Computed values

At the B3LYP level, B2 TiCo in Pm-3m shows a volume of 14 Å³/atom.
At the DFT-PBE level, the potassium chromium oxide K$_{2}$CrO$_{4}$ in Pnma, orthorhombic shows a volume of 18 Å³/atom. Experimentally, K2CrO4 (Pnma) has a volume of 16.84 Å³/atom (diffraction).
According to rev-vdW-DF2, MnAl2O4 spinel in Fd-3m has a volume of 10 Å³/atom.
According to r2SCANh, chalcopyrite CuAlSe$_{2}$ has a volume of 22 Å³/atom. Experiment gives it a volume of 21.54 Å³/atom (diffraction).
According to r2SCAN+rVV10, at 300 K with vibrations, γ-CuI in F-43m has a volume of 27 Å³/atom. As measured, it has a volume of 27.74 Å³/atom (diffraction).
At the DFT-PBEsol level, the iron aluminum silicide Fe$_{3}$Al$_{2}$Si$_{4}$ in Cmcm, orthorhombic shows a volume of 12 Å³/atom. In experiments on Fe3Al2Si4 (Cmcm), the volume is 12.81 Å³/atom (293 K, diffraction).
At the optB86b-vdW level, RbAuCl4 in C2/c shows a volume of 28 Å³/atom. In experiments on RbAuCl4 (C2/c), the volume is 29.33 Å³/atom (diffraction).
At the revPBE+D3 level, NdPO4 in P21/c shows a volume of 12 Å³/atom. As measured, it has a volume of 12.14 Å³/atom (diffraction).
According to DFT-PBE, Cs2HfF6 in P-3m1 has a volume of 21 Å³/atom. In the lab, Cs2HfF6 (P-3m1) shows a volume of 19.65 Å³/atom (diffraction).
According to PBEsol, at 300 K with vibrations, on the crystal relaxed again in that, delafossite CoPdO$_{2}$ has a volume of 10 Å³/atom.
According to LAK, Heusler Rh2MnSn in Fm-3m has a volume of 16 Å³/atom. Measurements on it find a volume of 15.20 Å³/atom (diffraction).
According to LAK, SbF$_{3}$ in Ama2, orthorhombic has a volume of 16 Å³/atom. Experiment gives SbF3 (Ama2) a volume of 16.76 Å³/atom (diffraction).
At the DFT-PBE level, CaMn2O4 in Pbcm shows a volume of 11 Å³/atom. When it is measured, the volume is 10.84 Å³/atom (280 K, diffraction).
At the DFT-PBE level, double perovskite Ba$_{2}$EuSbO$_{6}$ shows a volume of 16 Å³/atom. In the lab, it shows a volume of 15.29 Å³/atom (diffraction).
At the optB88-vdW level, Cu$_{12}$Sb$_{4}$S$_{13}$ tetrahedrite shows a volume of 19 Å³/atom. In the lab, it shows a volume of 19.00 Å³/atom (295 K, diffraction).
According to DFT-HSE06, NaVSi$_{2}$O$_{6}$ in C2/c, monoclinic has a volume of 11 Å³/atom. In experiments on NaVSi2O6 (C2/c), the volume is 10.67 Å³/atom (diffraction).
According to HSE06+D3, isoferroplatinum (FePt$_{3}$) has a volume of 14 Å³/atom. Experiment gives it a volume of 14.42 Å³/atom (diffraction).
According to DFT-HSE06, NaSi$_{3}$BO$_{8}$ in P-1, triclinic has a volume of 11 Å³/atom. When NaSi3BO8 (P-1) is measured, the volume is 11.30 Å³/atom (diffraction).
At the DFT (LDA) level, pyrite-type OsTe$_{2}$ shows a volume of 21 Å³/atom. In experiments on it, the volume is 21.81 Å³/atom (diffraction).
At the rVV10 level, alpha-quartz-type GaAsO$_{4}$ in P3$_{1}$21, trigonal shows a volume of 14 Å³/atom. When it is measured, the volume is 13.63 Å³/atom (293 K, diffraction).
At the revPBE+D3 level, Rb$_{2}$In$_{2}$(Te$_{4}$O$_{10}$)(TeO$_{3}$)$_{2}$ in P-1, triclinic shows a volume of 18 Å³/atom. In experiments on Rb2In2(Te4O10)(TeO3)2 (P-1), the volume is 17.27 Å³/atom (298 K, diffraction).
According to DFT (LDA), c-Zr3N4 in I-43d has a volume of 11 Å³/atom. Experimentally, it has a volume of 10.94 Å³/atom (diffraction).
At the DFT-r2SCAN level, shandite Co$_{3}$Sn$_{2}$S$_{2}$ shows a volume of 15 Å³/atom. When it is measured, the volume is 15.54 Å³/atom (diffraction).
According to r2SCAN-L, BaHgS2 in Pmc21 has a volume of 28 Å³/atom. As measured, BaHgS2 (Pmc21) has a volume of 27.86 Å³/atom (296 K, diffraction).
At the DFT-HSE06 level, hcp Ho shows a volume of 32 Å³/atom. When it is measured, the volume is 31.12 Å³/atom (diffraction).
According to DFT-HSE06, the thallium telluride Tl$_{2}$Te in C2/c, monoclinic has a volume of 35 Å³/atom. As measured, it has a volume of 32.68 Å³/atom (293 K, diffraction).
According to PBE+D3, palmierite-type Ba$_{3}$V$_{2}$O$_{8}$ has a volume of 16 Å³/atom. In experiments on Ba3V2O8 (R-3m), the volume is 15.88 Å³/atom (diffraction).
At the BLYP level, InNbO4 in P2/c shows a volume of 13 Å³/atom. In experiments on it, the volume is 11.96 Å³/atom (diffraction).
According to DFT-HSE06, TlInP$_{2}$Se$_{6}$ in P-1, triclinic (remark: it relaxed far from the starting structure) has a volume of 30 Å³/atom. Measurements on TlInP2Se6 (P-1) find a volume of 26.06 Å³/atom (175 K, diffraction).
At the vdW-DF2 level, 1T-CrTe2 in P-3m1 shows a volume of 30 Å³/atom.
At the HSE06+D3 level, europium iron garnet (Eu$_{3}$Fe$_{5}$O$_{12}$) shows a volume of 12 Å³/atom. Experimentally, it has a volume of 12.20 Å³/atom (diffraction).
According to MACE-MPA-0 (a learned potential that was trained on PBE), at its own relaxed structure and not DFT's, TaMn$_{2}$ Laves phase has a volume of 13 Å³/atom. As measured, it has a volume of 13.26 Å³/atom (diffraction).